| Formula | Symmetry | Case | Functional | Volume [Å³/atom] | measured |
|---|---|---|---|---|---|
| wurtzite ZnSe | P63mc | - | WC | 22.4 | volume 22.39 Å³/atom (diffraction) |
| VCoGe | P63/mmc | -1.6% biaxial strain in the (0001) plane | hybrid DFT (HSE06) | 11.9 | - |
| CuScZr4 | P4/mmm | - | DFT (PBEsol) | 20.6 | - |
| KAuH3 | I4/mmm | - | PET-MAD-S 1.6 (machine-learned potential) | 13.7 | - |
| Al3P2As | Imm2 | - | PET-OMAD-S (machine-learned potential) | 21.2 | - |
| gamma-germanium nitride | Fd-3m | under 10 GPa | r2SCAN+D3(BJ) | 9.5 | - |
| Mg2Zn3STe4 | R3m | - | DFT (PBEsol) | 28.1 | - |
| ordered Hf2Te0.25Se0.25S0.5 | Imm2 | - | SG4 | 20.1 | - |